Simulation summary

Within DFT-r2SCAN, Mn4MgS8 in F-43m is found to have a reflectance (450 nm) of 34 %, a reflectance (550 nm) of 31 %, a reflectance (633 nm) of 30 % and a reflectance (650 nm) of 31 %.
Within r2SCAN+U, Np2SrF11 in Ibam is found to have a spin polarisation of current of 100 %.
GaZn5Y6 in Cmmm was studied in DFT-r2SCAN, where its elastic constant (C11) equals 128 GPa, its elastic constant (C12) equals 24.6 GPa, its elastic constant (C13) equals 49.1 GPa, its elastic constant (C22) equals 126 GPa, its elastic constant (C23) equals 47.7 GPa and its elastic constant (C33) equals 104 GPa.
Within r2SCAN+rVV10, C16H10 in P21/c is found to have a hole mass (along a) of 0.83 m_e and a hole mass (along b) of 0.88 m_e.
Within r2SCAN+U, NpNa2KO4 in Fmmm is found to have a field gradient Vzz (K) of -3.42 ×10²¹ V/m², a field gradient's asymmetry (K) of 0.80, a quadrupole coupling size (K) of 4.98 MHz and a highest NQR line (K) of 2.75 MHz.
Within r2SCAN+rVV10, C4H9NO2 in C2/c is found to have an electron density of states mass of 10 m_e, an effective density of conduction states at 300 K of 8.5e+20 per cm³, a distance to the next conduction band of 0.00 eV, a hole mass of 4.6 m_e, a hole density of states mass of 6.6 m_e and an effective density of valence states at 300 K of 4.3e+20 per cm³.
In2LiNaTe4 in I-4 was studied in r2SCAN + SOC, where its r2SCAN gap with the coupling equals 1.65 eV.
Within DFT-r2SCAN, GaZr6Sb2 in P-62m is found to have a reflectance (450 nm) of 43 %, a reflectance (550 nm) of 48 %, a reflectance (633 nm) of 60 % and a reflectance (650 nm) of 59 %.
The 237Np nuclear gamma resonance (NGR) spectrum of NpSc2CuO8 in C2/m was studied in DFT-r2SCAN (remark: Its Cu is formally divalent, but has no moment here. Opposed spins weren't tried, and may lie lower and have a far wider gap, so this state and its values may be false), where its isomer shift against NpAl2 (Np) equals -82 mm/s.
Within DFT-r2SCAN, Ir3Te2Se6 in R-3 is found to have a colour CIELAB (L*) of 71, a colour CIELAB (a*) of 2, a colour CIELAB (b*) of -4 and a colour CIELAB (C*) of 5.
Within DFT-r2SCAN, Hf4RhCu in P4/mmm is found to have a states at Fermi level with spin-orbit coupling of 0.56 per eV per atom and a cohesive energy with spin-orbit coupling of 5.94 eV/atom.
Within r2SCAN+rVV10, Ca2AsP in P-6m2 is found to have a shear modulus of 35.6 GPa, a Young's modulus of 87.1 GPa, a Poisson ratio of 0.22, a density of 3.10 g/cm³, a hydrostatic bulk modulus of 51.7 GPa and a universal anisotropy index of 0.09.
Within DFT-r2SCAN, Au2ScY in P4/mmm is found to have a plasma frequency of 5.01 eV, a rms Fermi velocity of 5.79 ×10⁵ m/s, a resistivity times mean free path of 12.2 ×10⁻¹⁶ Ω m², a lowest plasma frequency of 3.78 eV, a highest plasma frequency of 5.52 eV and a resistivity times mean free path along best axis of 10.7 ×10⁻¹⁶ Ω m².
Within DFT-r2SCAN, GaAgV in P2_1/m is found to have a volume of 15 Å³ per atom.
scheelite dysprosium vanadate was studied in DFT-r2SCAN, where its volume equals 12 Å³ per atom. In experiments on DyVO4 (I41/amd), the volume is 13.42 Å³/atom (diffraction).
Zn2CuZr in Cmcm was studied in DFT-r2SCAN, where its shear modulus equals 58.0 GPa, its Young's modulus equals 151 GPa, its Poisson ratio equals 0.30, its density equals 7.70 g/cm³, its hydrostatic bulk modulus equals 126 GPa and its universal anisotropy index equals 0.92.
Within DFT-r2SCAN, LaPd8Pt4 in I4/mmm is found to have a plasma frequency of 3.83 eV, a rms Fermi velocity of 3.09 ×10⁵ m/s, a resistivity times mean free path of 11.7 ×10⁻¹⁶ Ω m², a lowest plasma frequency of 3.29 eV, a highest plasma frequency of 4.73 eV and a resistivity times mean free path along best axis of 7.86 ×10⁻¹⁶ Ω m².
Sn3La9N2 in P-3m1 was studied in DFT-r2SCAN, where its elastic constant (C11) equals 90.9 GPa, its elastic constant (C12) equals 39.1 GPa, its elastic constant (C13) equals 32.5 GPa, its elastic constant (C33) equals 94.7 GPa, its elastic constant (C44) equals 17.1 GPa and its elastic constant (C14) equals -7.8 GPa.
Ga6Ni6Mg in Immm was studied in DFT-r2SCAN, where its field gradient Vzz (Mg) equals -0.71 ×10²¹ V/m², its field gradient's asymmetry (Mg) equals 0.49, its quadrupole coupling size (Mg) equals 3.40 MHz and its highest NQR line (Mg) equals 0.979 MHz.
MnHgLi2Br6 in R3 was studied in r2SCAN+U+rVV10, where its distance to the next valence band of its spin equals 0.06 eV.
Within DFT-r2SCAN, Fe2SrAsN in Cmcm is found to have an electrons per atom (filled shells, Fe 3d) of 6.6, a band centre from the Fermi level (filled shells, Fe 3d) of -3.21 eV, an electrons per atom (filled shells, As 4s) of 1.6, a band centre from the Fermi level (filled shells, As 4s) of -12.01 eV, an electrons per atom (filled shells, As 4p) of 4.3 and a band centre from the Fermi level (filled shells, As 4p) of -4.03 eV.
Within DFT-r2SCAN, Pr5Sn3 in P63/mcm (remark: metallic, and in good metals electrons carry most of the heat) is found to have a bulk over shear modulus of 1.63, a longitudinal sound speed of 3.81 km/s, a transverse sound speed of 2.21 km/s, a mean sound speed of 2.46 km/s, a Debye temperature of 228 K and a minimum lattice thermal conductivity of 0.45 W/(m K).
Within DFT-r2SCAN, NbTa2Si6 in C222 is found to have a calculated band gap of 0.0 eV.
Within DFT-r2SCAN, Cr3V3Ge2 in R32 is found to have a calculated band gap of 0.0 eV.
Al9Ag2Ca3 in Immm was studied in DFT-r2SCAN, where its width of hyperbolic range equals 0.00 eV and its mean interband ε2 from 800 to 2500 nm equals 40.
Within r2SCAN+rVV10, BaYBi in I4/mmm is found to have a shear modulus of 18.6 GPa, a Young's modulus of 47.7 GPa, a Poisson ratio of 0.28, a density of 6.46 g/cm³, a hydrostatic bulk modulus of 36.9 GPa and a universal anisotropy index of 0.80.
Within r2SCAN+rVV10, GaCsSe2-mC64 is found to have a mean electron effective mass of 0.27 electron masses.
CuBaN in P4_2/mmc was studied in DFT-r2SCAN, where its quadrupole coupling size (Cu) equals 44.8 MHz, its highest NQR line (Cu) equals 22.8 MHz, its field gradient Vzz (N) equals 4.55 ×10²¹ V/m², its field gradient's asymmetry (N) equals 0.66, its quadrupole coupling size (N) equals 2.25 MHz and its highest NQR line (N) equals 2.06 MHz.
YTe2Se in Cmcm was studied in r2SCAN+rVV10, where its wavelength (dip in reflectance) equals 420 nm and its reflectance (dip in reflectance) equals 27 %.
BiCu4P10 in R3m was studied in DFT-r2SCAN, where its absorption of a small sphere in water (400 to 700 nm) equals 8.4 μm²/μm³ and its absorption of a small sphere in water (700 to 1350 nm) equals 4.5 μm²/μm³.
Cs5OsO6 in C2/m was studied in r2SCAN shifted to the HSE06 gap, where its refractive index at long wavelengths equals 2.15, its electronic permittivity equals 4.61, its refractive index at 589 nm equals 2.15, its birefringence at long wavelengths equals 0.134, its birefringence at 589 nm equals 0.271 and its onset of direct absorption at 1 per μm equals 1.29 eV.
Within DFT-r2SCAN, CuHfGe in I4/mmm is found to have a plasma frequency of 4.38 eV, a rms Fermi velocity of 6.98 ×10⁵ m/s, a resistivity times mean free path of 18.2 ×10⁻¹⁶ Ω m², a lowest plasma frequency of 3.88 eV, a highest plasma frequency of 4.61 eV and a resistivity times mean free path along best axis of 16.6 ×10⁻¹⁶ Ω m².